Simulation summary

Formula; Symmetry; Case; Method; Remark; Result; measured
Sc2NbPt6Ni3; C2/m; -; vdW-DF-cx; doubtful: it includes the strain energy of another functional's geometry; alloy formation enthalpy from the P4/mmm parent compounds ScPt2Ni and NbPt2Ni -74.19 meV per atom; -
ordered Si0.5Ge0.5; Fmmm; at 2 GPa; MS2; -; theoretical direct band gap 0.547 eV; -
vanadium nickel silicide VNiSi; Imma; fixed NbNiSi cell; r2SCAN; -; "average nearest-neighbor distance 2.505 angstrom; average of the 16 shortest interatomic distances from the V site 2.843 angstrom"; -
AlB2N3; Cm; at 2.5 GPa; HSE06+BSE; -; "Eb (lowest direct exciton) 0.369 eV; EX (lowest bright state) 4.224 eV; refractive index n at 589 nm with electron-hole interaction 2.304"; -
intermetallic MnCu2Ga; Fm-3m; -; rSCAN; doubtful: it includes the strain energy of another functional's geometry; formation energy from the elements -0.15 eV atom⁻¹; -
Ga6PAs4Sb; Pmm2; -; r2SCAN; -; theoretical direct band gap 0.741 eV; -
BaPt2BAs; I4mm; -; HSE06; -; cell volume per atom 20.0 Å^3/atom; -
AsInO4; I4_1/a; -; LDA; -; electron effective mass 0.21 m0; -
magnesium tin oxide Mg6SnO8; Fm-3m; -; PBEsol; -; "Poisson's ratio (Hill) 0.211; vL (polycrystal) 7.838 km/s; shear sound speed (polycrystalline) 4.741 km/s; Debye temperature (elastic) 714.1 K"; -
intermetallic TiTaW2; F-43m; -; HSE06; without LO-TO splitting; ω_max(Γ) 264 cm⁻¹; -
intermetallic V4MoAl; P4/mmm; -; PET-MAD-S 1.6 (machine-learned potential); -; "second-order elastic constant C44 51.02 GPa; Poisson's ratio (Hill) 0.340; vL (polycrystal) 5.953 km/s; shear sound speed (polycrystalline) 2.933 km/s; Debye temperature (elastic) 406.0 K"; -
zinc telluride ZnTe; P3m1; -; PBEsol; without LO-TO splitting; ω_max(Γ) 203 cm⁻¹; ZnTe (zinc blende, F-43m): highest zone-centre phonon = 177 cm⁻¹ (single crystal, 300 K, off-resonance Raman)
titanium gallium arsenide TiGaAs; P4/nmm; -; LDA; -; average DOS within approximately ±0.2 eV of the Fermi level 0.637 states/eV per atom; -
Sr2TiPbO6; Fm-3m; on the lattice of Ba2TiPbO6; rSCAN; -; theoretical direct band gap 1.951 eV; -
indium manganese phosphide InMnP; P4/nmm; -; PBEsol+DMFT; -; "maximum long-time d-shell magnetic moment in the paramagnetic phase 0.667 μ_B; maximum instantaneous local moment of a d shell 1.977 μ_B; quasiparticle mass renormalization 1.689"; -
AlAs2GaInP; Cm; -; r2SCAN; -; average bond length from In to its 4 closest atoms 2.592 angstrom; -